DFT results

[DFT (r2SCAN)] CsCaBiBr6 (#162): relative energy E_rel (reference: P312 ordering) = 67.22 meV atom⁻¹
[rev-vdW-DF2] HfZrTaS6 (P3m1), at 2 GPa: density of states N(E) averaged over approximately E_F ± 0.2 eV = 0.299 states/eV per atom
[DFT (PBEsol)] Co2Al3 (#164): cell volume per atom = 13.3 Å³ per atom
[DFT (r2SCAN)] MgCd2Hg2Se5 (I-4m2): cell volume per atom = 28.6 Å³ per atom
[SevenNet-0 (machine-learned potential)] rock-salt plutonium monoantimonide, +0.75% (001) biaxial strain: cell volume per atom = 31.0 Å³ per atom [experimental value: unstrained PuSb (Fm-3m): volume 30.15 Å³/atom (diffraction)]
[hybrid DFT (HSE06)] Ti3VAu2 (#8): calculated band gap E_g = 0.00 eV
[DFT (PBEsol)] Co4Si (#87), AFM stacking of FM (001) layers: density of states N(E) averaged over approximately E_F ± 0.4 eV = 1.545 states/eV per atom, largest local magnetic moment (spin contribution) = 0.000 μB, energy relative to the ferromagnetically initialized state = 15.23 meV per Co atom
[r2SCAN+D3(BJ)] C26H8Br2F14N2O4 (#2): cell volume per atom = 11.3 Å³ per atom [experimental value: volume 11.57 Å³/atom (100 K, diffraction)]
[DFT (PBEsol)] Sr5Bi2OS (#123): Θ_D (elastic) = 238.7 K
[DFT (r2SCAN)] Cd2ZnS2Te (#156), +1.5% axial strain along [1-100] at fixed cross-section: average distance from each atom to its closest neighbor = 2.541 Å, minimum distance from S to its nearest neighbors = 2.497 Å, distance from S to its farthest first-shell neighbor = 2.576 Å
[PET-OMAD-S (machine-learned potential)] Zr5Tl (Cmmm), +2.4% biaxial strain in the (010) plane: cell volume per atom = 22.3 Å³ per atom
[DFT (r2SCAN)] InAl2N3 (#38): m_h* (harmonic average over directions) = 0.809 m_e
[hybrid DFT (HSE06)] Ti4Ge3O (#65): lowest Γ-point phonon frequency excluding acoustic modes (imaginary reported as negative) = -57.96 1/cm
[hybrid DFT (HSE06)] Cu2CdIn2Se5 (Cm), -0.8% biaxial strain in the (001) plane: cell volume per atom = 25.5 Å³ per atom
[mBJ] Li5BiO5 (C2/m): electron effective mass m* = 0.76 m_e
[MACE-MPA-0 (machine-learned potential)] indium monosulfide (#58), +2.25% [010]/[100] shear strain: strain energy = 0.840 meV atom⁻¹, τ_shear = 0.480 GPa
[PET-OMat-S+D3(BJ) (machine-learned potential)] TiSn4S8Se2 (#12): cell volume per atom = 22.6 Å³ per atom
[DFT (r2SCAN)] Na5CuO2Te (#123) (remark: doubtful: the cell may not be fully relaxed): electron effective mass m* = 0.63 m_e
[DFT (PBEsol)] ZrNbGe (I4/mmm): density of states N(E) averaged over approximately E_F ± 0.2 eV = 0.469 states/eV per atom
[DFT (r2SCAN)] Na4HgP2 (R-3m): crystallographic density D_x = 3.239 g/cm3, average distance from each atom to its closest neighbor = 2.687 Å, unit-cell parameter a = 4.966 Å, lattice parameter c = 25.52 Å, mean first-shell distance ⟨R⟩ for the Na site = 3.191 Å [experimental value: a = 5.008 Å (single crystal, single-crystal X-ray diffraction)]
[DFT (r2SCAN)] Al8P7As (Fmm2): unit-cell parameter a = 7.775 Å, b-axis length = 15.55 Å, lattice parameter c = 10.99 Å, crystallographic density D_x = 2.537 g/cm3, average distance from each atom to its closest neighbor = 2.372 Å
[r2SCAN+D3(BJ)] NbW2MoS8 (#25), +1.2% [001]/[100] shear strain: average distance from each atom to its closest neighbor = 2.408 Å, minimum distance from S to its nearest neighbors = 2.404 Å, distance from S to its farthest first-shell neighbor = 2.449 Å
[DFT (r2SCAN)] NaLiZnS2 (#156), using the NaLiZnSe2 cell parameters: electron effective mass m* = 0.23 m_e
[DFT (PBEsol)] MoNi2Ga (P4/mmm): cell volume per atom = 12.3 Å³ per atom
[DFT-LDA] SrPdBr6 (R-3): ΔH_f = -1.22 eV/atom
[PET-MAD-S 1.6 (machine-learned potential)] Ge4SSe2Te (P4/mmm): ΔH_f = -0.08 eV/atom
[SevenNet-0 (machine-learned potential)] Hf2CrNi (#123): bulk elastic modulus = 158 GPa
[DFT (PBEsol)] TaW5Mo4 (P4/mmm), +3% biaxial strain in the (001) plane (remark: doubtful): density of states N(E) averaged over approximately E_F ± 0.2 eV = 0.528 states/eV per atom
[DFT (r2SCAN)] MoPdPt (#65): density of states N(E) averaged over approximately E_F ± 0.2 eV = 0.750 states/eV per atom, Hill shear modulus = 107.6 GPa, aggregate Young's modulus Y (VRH) = 281.3 GPa, ν_VRH = 0.307, v_L (polycrystal) = 5.148 km/s, transverse sound velocity v_t of the polycrystalline aggregate = 2.715 km/s
[PET-OMat-S (machine-learned potential)] LaNi4In (#65): cell volume per atom = 16.1 Å³ per atom
[hybrid DFT (HSE06)] V3Co (#223), -2% strain applied along the [001] axis: density of states N(E) averaged over approximately E_F ± 0.2 eV = 0.345 states/eV per atom, strain energy = 6.369 meV atom⁻¹, σ (uniaxial, tension positive) = -8.604 GPa
[r2SCAN+rVV10] Ta2MoSe4Te2 (#156), +3% (0001) biaxial strain: density of states N(E) averaged over approximately E_F ± 0.2 eV = 0.688 states/eV per atom, strain energy = 24.75 meV atom⁻¹, mean in-plane stress σ_∥ (positive = tensile) = 5.143 GPa